Within r²SCAN, orthorhombic In₂SeBr₃Cl (Fmm2, orthorhombic) is found to have a volume of 33.9 Å³/atom.

Within r²SCAN, monoclinic Ba₄AsSe₂Br (P2/m, monoclinic) is found to have a mean electron effective mass of 0.42 m_e.

orthorhombic GaInPSb (Pmm2, orthorhombic) (uniaxial strain ∥ [100]: +1.5%) was studied in r²SCAN, where its energy relative to the unstrained cell equals 1.578 meV/atom and its uniaxial stress, positive in tension equals 1.236 GPa.

orthorhombic scandium gallium oxide Sc₃GaO (Pmmm, orthorhombic) was studied in SevenNet-l3i5 (machine-learned potential), where its lowest optical phonon at the zone centre (negative if imaginary) equals 60.53 cm⁻¹.

trigonal Ni-Cu-Ag compound NiCu₃Ag₂ (P3̄m1, trigonal) (+2% [0001] uniaxial strain, lateral dimensions fixed) was studied in LDA, where its density of states within about 0.2 eV of the Fermi level equals 0.479 states/eV per atom.

Within MACE-MPA-0 (machine-learned potential), tetragonal Ti-Nb-Co compound Ti₄NbCo (P4/mmm, tetragonal) ([001], [100] shear strain component = +2.25%) (remark: doubtful: it relaxed to a cell whose proportions differ from the given one's by over 8%; without LO-TO splitting) is found to have a highest zone-center phonon frequency of 262 cm-1.

orthorhombic Sn₅Ge₄Si (Imm2, orthorhombic) (at a pressure of 2 GPa) was studied in GGA-PBEsol, where its lowest optical phonon at the zone centre (negative if imaginary) equals 29.65 cm⁻¹.

Within SG4, NbTiC2 (Pmmn) is found to have a volume of 10.4 Å³/atom.

In the lab, LaPtSn (Pnma) shows a volume of 23.63 Å³/atom (diffraction). Within r²SCAN, hexagonal La-Pt-Sn compound LaPtSn (P6̄m2, hexagonal) is found to have a volume of 25.0 Å³/atom.

Within rMS-RPBEl, Rb2Li2ThO4 (C2/m) (remark: doubtful) is found to have a hole mass (harmonic mean over directions) of 3.286 m_e.

Z phase (CrNbN) was studied in HSE12s (remark: without LO-TO splitting), where its highest zone-center phonon frequency equals 606 cm-1.

monoclinic Sn₃SiO₈ (C2, monoclinic) was studied in GGA-PBEsol (remark: doubtful), where its hole mass (harmonic mean over directions) equals 6.003 m_e.

Within HSE03, monoclinic RbSiH₂ (C2, monoclinic) (biaxially strained by +2% in the (100) plane, cell otherwise fixed) is found to have a calculated smallest direct gap of 2.768 eV.

Within HSE, W2RuIr (I4/mmm) is found to have a calculated band gap of 0.00 eV.

triclinic aluminum gallium oxide AlGa₃O₄ (P1, triclinic) was studied in GGA-PBEsol, where its bulk modulus equals 80 GPa.

Within MACE-MPA-0 (machine-learned potential), tetragonal Mn-Fe-Ru compound MnFe₂Ru (I4/mmm, tetragonal) is found to have a shear modulus (Hill average) of 100.8 GPa, a Young's modulus (Hill average) of 245.9 GPa, an elastic constant C11 of 226.4 GPa, an elastic constant C12 of 95.00 GPa, an elastic constant C13 of 107.2 GPa and an elastic constant C33 of 248.0 GPa.

orthorhombic Cd₃MgSeTe₃ (Pmm2, orthorhombic) (uniaxial strain ∥ [010]: +1%) was studied in r²SCAN, where its energy relative to the unstrained cell equals 0.426 meV/atom and its uniaxial stress, positive in tension equals 0.410 GPa.

monoclinic tungsten arsenide WAs₂ (C2/m, monoclinic) (uniaxial strain ∥ [010]: +2%) was studied in OFR2, where its density of states within about 0.2 eV of the Fermi level equals 0.414 states/eV per atom, its energy relative to the unstrained cell equals 3.745 meV/atom and its uniaxial stress, positive in tension equals 3.418 GPa.

When Ti3Sb (Pm-3n) is measured, the volume is 17.76 Å³/atom (diffraction). Within r²SCAN, orthorhombic titanium antimonide Ti₃Sb (Cmcm, orthorhombic) is found to have a volume of 17.6 Å³/atom.

cubic scandium gallium nitride Sc₃GaN (Pm3̄m, cubic) was studied in rev-vdW-DF2, where its volume equals 16.6 Å³/atom.

Cu2TeI6 (R-3) was studied in vdW-DF2, where its formation energy equals -0.44 eV/atom.

Within GGA-PBEsol, cubic Fe-Pt compound Fe₂Pt (Fd3̄m, cubic) is found to have a density of states within about 0.2 eV of the Fermi level of 0.743 states/eV per atom, a spin polarisation near the Fermi level of -0.47 % and a largest spin moment on one atom of 2.303 μB.

Within GGA-PBEsol, rhombohedral cesium silver phosphide Cs₃Ag₃P₂ (R3̄m, rhombohedral) is found to have a static dielectric constant of 12.9.

Within GGA-PBEsol, Hg4CdSe2Te3 (Imm2) is found to have a lowest optical phonon at the zone centre (negative if imaginary) of 16.09 cm⁻¹.